DFT results

Task: estimate the PBEsol+D3(BJ) result for N-site C in PNO in #145 (16.7% C).
Answer: computed max. energy gap near E$_{F}$ 3.308 eV and computed energy gap between occupied and unoccupied states 0.275 eV

Task: estimate the r2SCAN meta-GGA result for AgAu$_{3}$In$_{4}$O$_{8}$ in #166.
Answer: atomic volume 14.8 Å³ per atom

Q: What does vdW-DF2 give for As substituting for S (site 2 of 3) in In6TeS3Se2 in P3m1 (1 in 9) (remark: doubtful: it includes the strain energy of another functional's geometry)?
A: The ΔE$_{sub}$ is 1.50 eV.

Task: estimate the r2SCAN+D3(BJ)-ATM result for a neutral missing Ba atom (9-fold site) in Ba$_{2}$MgP$_{2}$ in #36 (30-atom cell, from the pure elements).
Answer: formation enthalpy 5.24 eV

Q: What does r2SCAN meta-GGA give for neutral antisite Rh on the Co sublattice in RhCo$_{3}$ in #194 (24-atom cell, Co-rich)?
A: The formation enthalpy is 0.21 eV.

Q: What does SG4 give for Hf$_{4}$Ti$_{3}$CN$_{6}$ in #160?
A: The density of electronic states g(E) within roughly 0.4 eV on either side of the Fermi level is 0.343 states/eV per atom.

Task: estimate the GGA-PBEsol result for ZrIn$_{2}$Ga(100) surface in #139 (8.2 Å film).
Answer: WF 4.27 eV

Q: What does HSE06 hybrid DFT give for O-site P (3-fold site) in monoclinic YNbO$_{4}$ (1 in 16)?
A: The computed max. energy gap near E$_{F}$ is 1.435 eV, the computed energy gap between occupied and unoccupied states is 1.435 eV, the net spin magnetic moment per cell is 1 Bohr magnetons and the largest local spin magnetic moment μ$_{spin}$ is 0.441 Bohr magnetons.
Experimentally, undoped YNbO4 (C2/c) has a band gap of 4.1 eV (powder, absorption edge and luminescence excitation).

Q: What does rSCAN give for Heusler TiCo$_{2}$Al in #225?
A: The total magnetic moment per atom is 0.25 μ_B/atom.
As measured, it has a saturation moment per atom of 0.177 μB (at 4.2 or 5 K).

Task: estimate the r2SCAN meta-GGA result for Ge-site Sb in Zr$_{3}$TiVGe$_{3}$ in #162 (1 in 12).
Answer: length of lattice vector a 7.859 angstrom, length of lattice vector c 5.339 angstrom, average distance from the dopant site to its 11 nearest neighbors 2.897 angstrom and change in average atomic volume 1.280 %

Q: What does r2SCAN+D4 give for Br substituting for C in Al4CO4 in Cmc21 (1 in 6)?
A: The net spin magnetic moment per cell is 1 Bohr magnetons and the largest local spin magnetic moment μ$_{spin}$ is 0.088 Bohr magnetons.

Task: estimate the r2SCAN meta-GGA result for Mo2CoNi in I4/mmm.
Answer: density of electronic states g(E) within roughly 0.2 eV on either side of the Fermi level 0.701 states/eV per atom, Fermi velocity averaged over the Fermi surface 5.124 10⁵ m/s, spin polarization near the Fermi level 29.19 % and largest local spin magnetic moment μ$_{spin}$ 1.315 Bohr magnetons

Task: estimate the r2SCAN meta-GGA result for the (100) surface of Li4IrO5 in I4/m (9.9 Å film).
Answer: average nearest-neighbor distance 1.887 angstrom, geometric slab thickness excluding atomic radii 10.46 angstrom and minimum nearest-neighbour distance 1.793 angstrom

Task: estimate the r2SCAN meta-GGA result for Zr$_{2}$TiAl in #225.
Answer: density of electronic states g(E) within roughly 0.2 eV on either side of the Fermi level 0.730 states/eV per atom, Fermi velocity averaged over the Fermi surface 3.114 10⁵ m/s, spin polarization near the Fermi level -31.32 % and largest local spin magnetic moment μ$_{spin}$ 1.780 Bohr magnetons

Q: What does r2SCAN+rVV10 give for Cr-site Mo in Rb$_{3}$CrO$_{8}$ in #121 (1 in 4) (remark: doubtful: it includes the strain energy of another functional's geometry)?
A: The ΔE$_{sub}$ is -0.17 eV.

Task: estimate the GAM result for Mn$_{2}$Fe$_{5}$(100) surface in #2 (8.7 Å film).
Answer: WF 3.86 eV